DFT results

Task: estimate the HSE06 result for an isolated sheet of molybdenum(VI) sulfide (+1% biaxial strain in its plane).
Answer: ionization potential (IP) 6.6 eV

Q: What does GGA-PBE give for an isolated sheet of arsenious oxide?
A: The conduction band minimum below the vacuum level is 2.3 eV.

Task: estimate the LDA result for PbSi2C2Sn (P3m1, no. 156) (-3.6% uniaxial strain along [0001], other dimensions held).
Answer: mean density of states in a window of roughly ±0.4 eV centred on EF 0.261 states/eV per atom

Task: estimate the rev-vdW-DF2 result for TaWSe2Te2 (P-6m2, no. 187) (+0.8% uniaxial strain along [1-100]).
Answer: mean strain normal to the load axis -0.177 %

Q: What does GGA-PBE give for Hg2BaSi2Se7 (Pc, no. 7) (+3% biaxial strain in the (001) plane)?
A: The directionally averaged hole effective mass (harmonic mean) is 1.077 m_e.

Q: What does GGA-PBE give for an isolated sheet of Hf4N4Cl3Br (remark: doubtful)?
A: The conduction band minimum below the vacuum level is 4.0 eV.

Task: estimate the mBJ result for HfSn3O8 (hafnium tin oxide) (Cmmm, no. 65) (-0.5% biaxial strain in the (001) plane).
Answer: calculated Eg (direct) 3.425 eV

Task: estimate the GGA-PBE result for an isolated sheet of platinum(IV) selenide.
Answer: conduction band minimum below the vacuum level 4.3 eV

Q: What does MACE-MPA-0 (machine-learned potential) give for BiAg6SbO8 (P2, no. 3)?
A: The average volume per atom is 15 Å³/atom.

Q: What does LAK give for dibismuth tetroxide (P42/mnm, no. 136)?
A: The calculated bandgap energy is 0.0 eV.
In experiments on BiO2 (C2/c), the band gap is 2.0 eV (powder).

Task: estimate the revTPSS result for MgZnO2 (magnesium zinc oxide) (R-3m, no. 166) (remark: doubtful: it includes the strain energy of another functional's geometry).
Answer: total energy with respect to the Cm structure -48.57 meV/atom

Q: What does SevenNet-l3i5 (machine-learned potential) give for RbLiSe (F-43m)?
A: The E_f is -0.9 eV/atom.

Task: estimate the GGA-PBE result for AlB2N3 (Cmc21, no. 36) (+3.6% shear strain between [010] and [001]).
Answer: average nearest-neighbor distance 1.616 Å, min. B–1NN distance 1.550 Å and maximum first-shell B–neighbour separation r_max 1.655 Å

Task: estimate the GGA-PBE result for Ca2ZrTiO6 (calcium zirconium titanium oxide) (P4/mmm, no. 123) (remark: doubtful).
Answer: directionally averaged hole effective mass (harmonic mean) 1.461 m_e

Q: What does PET-OMAD-S (machine-learned potential) give for CoIrNi2Si8 (cobalt iridium nickel silicide) (R-3m, no. 166) (-2% uniaxial strain along [0001])?
A: The average volume per atom is 13 Å³/atom.

Q: What does rSCAN give for LaFe3Si2 (lanthanum iron silicide) (P6/mmm, no. 191)?
A: The net magnetic moment μ is 0.0 Bohr magnetons per atom.

Q: What does GGA-PBE give for ZnK4SbAs (R3m, no. 160)?
A: The softest optical mode frequency at q = 0 (negative if unstable) is 29.81 1/cm.

Q: What does GGA-PBEsol give for intermetallic MnFePd3Ni3 (P4mm, no. 99) (-1% biaxial strain in the (001) plane)?
A: The calculated bandgap energy is 0.0 eV.

Task: estimate the GGA-PBE result for TiNbSi4 (titanium niobium silicide) (Amm2, no. 38) (on the lattice of TiVSi4).
Answer: mean density of states in a window of roughly ±0.2 eV centred on EF 0.364 states/eV per atom

Task: estimate the HSE06 result for Pb10S9Se (C2/m) (+4.5% uniaxial strain along [001]) (remark: doubtful: the cell's symmetry or starting geometry may have kept it from a lower structure).
Answer: calculated bandgap energy 0.6 eV

Q: What does LDA give for SiSn (Pmm2, no. 25)?
A: The E_f is 0.1 eV/atom.

Task: estimate the GGA-PBEsol result for Ta6MnCoC8 (tantalum manganese cobalt carbide) (C2/m, no. 12) (-1% biaxial strain in the (100) plane).
Answer: calculated bandgap energy 0.0 eV

Task: estimate the PET-MAD-S 1.6 (machine-learned potential) result for Hf2ZrCN (R3m).
Answer: average volume per atom 15 Å³/atom

Q: What does GGA-PBE give for 15R-ZnS (R3m) (+1% uniaxial strain along [1-100], other dimensions held)?
A: The average nearest-neighbor distance is 2.364 Å, the min. S–1NN distance is 2.362 Å and the maximum first-shell S–neighbour separation r_max is 2.370 Å.

Task: estimate the r²SCAN result for In2GaAlO6 (indium gallium aluminum oxide) (Cm, no. 8) (+1% biaxial strain in the (001) plane).
Answer: a-axis length 12.26 Å, unit cell dimension b 3.155 Å, lattice parameter c 6.364 Å, theoretical density 5.949 g cm⁻³, average nearest-neighbor distance 1.942 Å and min. In–1NN distance 2.000 Å

Task: estimate the rSCAN result for an isolated sheet of niobium(IV) telluride (+1.2% biaxial strain in its plane).
Answer: mean density of states in a window of roughly ±0.2 eV centred on EF 0.970 states/eV per atom, ΔE vs. the undeformed cell 2.531 meV/atom and average in-plane stress (tensile positive) 1.073 N/m

Q: What does HSE06+D3(BJ) give for rutile germanium(IV) oxide (-2% uniaxial strain along [100])?
A: The calculated Eg (direct) is 3.630 eV.
Measurements on unstrained GeO2 (rutile, P42/mnm) find a band gap of 4.68 eV (10 K, optical absorption).

Q: What does GGA-PBEsol give for NaCl-type gadolinium monobismuthide?
A: The a-axis length is 6.294 Å, the theoretical density is 9.757 g cm⁻³, the average nearest-neighbor distance is 3.147 Å, the min. Bi–1NN distance is 3.147 Å and the maximum first-shell Bi–neighbour separation r_max is 3.147 Å.
In experiments on it, a = 6.295 Å.

Task: estimate the MACE-MPA-0 (machine-learned potential) result for Ge2ZrSnO6 (R3m) (+2% biaxial strain in the (10-10) plane).
Answer: ΔE vs. the undeformed cell 4.880 meV/atom and avg. in-plane stress (+ = tension) 2.596 GPa

Task: estimate the GGA-PBEsol result for Nb2GaAsS4 (P-3m1, no. 164) (remark: doubtful).
Answer: mean density of states in a window of roughly ±0.2 eV centred on EF 0.382 states/eV per atom

Q: What does LDA give for tetragonal plumbous oxide?
A: The average volume per atom is 19 Å³/atom.
When it is measured, the volume is 19.68 Å³/atom (77 K, diffraction).

Q: What does GGA-PBEsol give for LaScO3 (P3m1) (at 4.5 GPa)?
A: The conduction-band effective mass is 1.03 m_e.